Calculated properties

With DFT-HSE06, we obtain for Li2AuTaSe2S2 (Fmm2) (with the lattice vectors of Li2AgTaSe2S2) a calculated band gap of 1.28 eV.
With PET-MAD-S 1.6 (machine-learned potential), we obtain for B2 HfRu (ε_[111] = +3%, uniaxial) a strain energy Es of 7.153 meV/atom and a σ_uniaxial (tensile > 0) of 4.469 GPa.
With MACE-MPA-0 (machine-learned potential), we obtain for Rh6CoPt (Cmmm) a lowest zone-center optical phonon frequency (negative if imaginary) of 106.1 1/cm.
With HSE06+D3(BJ), we obtain for TiVPb2S8 (P-3m1) (with the lattice vectors of TiVSn2S8) (remark: doubtful) a calculated band gap of 0.30 eV.
Calculations on V3Se2Te4 (P3m1) (no spin) with MGGAC yield a calculated band gap of 0.00 eV.
Calculations on Hf4MnGa (P4/mcc) with SevenNet-0 (machine-learned potential) yield a formation energy from the elements of -0.29 eV per atom.
With DFT-HSE06, we obtain for La3Si2 (P4/mbm) (with the lattice vectors of Pu3Si2) a density of states within about 0.2 eV of the Fermi energy of 0.842 states/eV per atom.
Calculations on CCl2F3I (Cmce) with r2SCAN+rVV10 (remark: doubtful) yield a me* of 3.39 mₑ.
Calculations on PtNi3S6 (R-3) (R-3 order with 50% unlike pairs) with DFT-PBEsol yield a formation energy from the elements of -0.39 eV per atom.
Calculations on Cu2ZnSnS4 (Pmn21) (-2.4% biaxial strain in the (010) plane) with SevenNet-l3i5 (machine-learned potential) yield an atomic volume of 19.9 Å^3/atom. As measured, unstrained Cu2ZnSnS4 (I-4) has a volume of 20.02 Å³/atom (293 K, diffraction).
Calculations on SrIr2Si2 (I4/mmm) (+1.5% uniaxial strain along [100]) with HSEsol yield a calculated band gap of 0.00 eV.
With DFT-HSE06, we obtain for Sc4AsS4 (C2/m) a calculated band gap of 0.00 eV.